Calculated properties

## F₆HgNi in R-3
r2SCAN+rVV10 results
E_f: -1.73 eV per atom

## AlLiSe₄Zn₂ in I-4
DFT (PBEsol) results
E_f: -0.85 eV per atom

## Cs₂S₂Se₂Sn₂Sr in C2/m
optB88-vdW results
E_f: -1.25 eV per atom

## Hg₂SeTe₃Zn₂ in P-4m2
Stillinger-Weber (force field) results
lowest q = 0 optical phonon frequency ν_opt (minus sign if imaginary): 42.46 cm-1

## Co₈Ru in I4/mmm
DFT (PBEsol) results
elastic stiffness constant C44: 166.6 GPa
maximum site-projected spin moment: 1.601 μ_B
ν (Hill average): 0.273
speed of sound (longitudinal, polycrystalline): 6.199 km s⁻¹
S-wave velocity of the polycrystalline material: 3.463 km s⁻¹
Debye temperature derived from elastic moduli: 519.9 K

## AsCa₂Cu₂Sb in P-6m2
HSE06 hybrid DFT results
lowest q = 0 optical phonon frequency ν_opt (minus sign if imaginary): 64.47 cm-1

## I₂Rb in I4/mmm
r2SCAN meta-GGA results
calculated bandgap energy: 1.84 eV

## akimotoite (MgO₃Si), +4.5% shear strain between [11-20] and [0001]
DFT (PBEsol) results
energy relative to the unstrained structure: 5.689 meV/atom
σ_shear: 4.579 GPa

## rock-salt CaTe in Fm-3m, -2.4% biaxial strain in the (001) plane
PBEsol+D3(BJ) results
calculated minimum direct band gap: 2.261 eV

## Ga₂MgSSeTe₂ in P1
MACE-MPA-0 (machine-learned potential) results
remark: without LO-TO splitting
highest-frequency Γ mode without LO–TO splitting: 296 cm-1

## AlIn3SbAs3 in Pm
DFT-LDA results
calculated bandgap energy: 0.00 eV

## Sc₂Te₃ in Immm
r2SCAN meta-GGA results
average volume per atom: 30.8 Å3/atom
experiment: Sc2Te3 (Fddd): volume = 29.41 Å³/atom (298 K, diffraction)

## WMoRuNi in P-1
HSE06 hybrid DFT results
calculated bandgap energy: 0.00 eV

## IrMo₄Pt₃ in Amm2
OFR2 results
average volume per atom: 14.9 Å3/atom

## ordered Sn₀.₁₂₅Ge₀.₈₇₅ in Pmm2
r2SCAN meta-GGA results
a: 4.091 Å
cell parameter along the b axis: 8.194 Å
lattice constant c: 5.793 Å
ρ: 5.362 g/cm^3
mean NN distance: 2.481 Å

## rhombohedral O₃V₂
PBEsol+DMFT results
largest long-lived d-shell local moment in the paramagnetic state: 1.083 μ_B
largest instantaneous d-electron local moment: 1.884 μ_B
quasiparticle mass enhancement: 3.042

## MgY3N in Pm-3m
TM results
average volume per atom: 22.9 Å3/atom

## AlGaS₃ in R3c
DFT (PBEsol) results
average volume per atom: 17.5 Å3/atom

## NiO₂ in P6₃mc, +1.5% biaxial strain in the (0001) plane, other dimensions held
r2SCAN+D3(BJ) results
lowest q = 0 optical phonon frequency ν_opt (minus sign if imaginary): 33.59 cm-1

## hcp Co in P6₃/mmc, +4.5% shear strain between [1-100] and [0001]
DFT-LDA results
calculated bandgap energy: 0.00 eV
experiment: unstrained Co (P63/mmc): band gap = 0 eV (a metal, no gap)

## BaNi₄Si₄Sr₃ in I4mm, +2.25% biaxial strain in the (100) plane, other dimensions held
PET-OMAD-S (machine-learned potential) results
remark: without LO-TO splitting
highest-frequency Γ mode without LO–TO splitting: 356 cm-1

## Pt7Ni2 in P-31m
PBEsol+SOC results
magnetization M: 0.32 μB/atom

## AgSn₂ in Fm-3m
HSE06 hybrid DFT results
average volume per atom: 25.6 Å3/atom

## Sr2Bi2Se7 in Imma
DFT (PBEsol) results
E_f: -0.76 eV per atom

## ordered Ga₀.₆₂₅Al₀.₃₇₅Sb in P3m1
PET-OMat-S (machine-learned potential) results
elastic stiffness constant C44: 23.93 GPa
ν (Hill average): 0.244
HV (empirical estimate): 4.182 GPa
speed of sound (longitudinal, polycrystalline): 4.113 km s⁻¹
S-wave velocity of the polycrystalline material: 2.393 km s⁻¹
Debye temperature derived from elastic moduli: 254.1 K

## BiInO₂Sc in I4mm, +2.4% biaxial strain in the (001) plane, other dimensions held
MACE-MPA-0 (machine-learned potential) results
energy relative to the unstrained structure: 11.07 meV/atom
average of the two in-plane principal stresses (tension taken as positive): 3.701 GPa

## Ba₄Pd₄Se₃Te in Imm2
SevenNet-0 (machine-learned potential) results
bulk modulus B0: 56 GPa

## In₃LaPt in I4mm, -1% biaxial strain in the (001) plane
PET-OMAD-S (machine-learned potential) results
average volume per atom: 23.9 Å3/atom

## AlLiSe₂ in R-3m
DFT (PBEsol) results
elastic stiffness constant C13: 19.70 GPa
elastic stiffness constant C33: 82.53 GPa
elastic stiffness constant C44: 28.82 GPa
ν (Hill average): 0.207
speed of sound (longitudinal, polycrystalline): 4.929 km s⁻¹
S-wave velocity of the polycrystalline material: 2.997 km s⁻¹

## Zn3MoN4 in I-42m
DFT (PBEsol) results
bulk modulus B0: 161 GPa

## CSe₂ in Cmce
r2SCAN+D3(BJ) results
calculated bandgap energy: 2.14 eV

## O₂Si in Ibam, at 6 GPa
PBEsol+D3(BJ) results
lowest q = 0 optical phonon frequency ν_opt (minus sign if imaginary): 228.4 cm-1